Computed values

(110) ordered PbS0.5Se0.5 surface (I41/amd), thickness t = 8.5 Å / EV93 / calculated E_gap 1.50 eV; vs measured: bulk PbS0.5Se0.5 (alloy, Fm-3m): band gap 0.33 eV (300 K)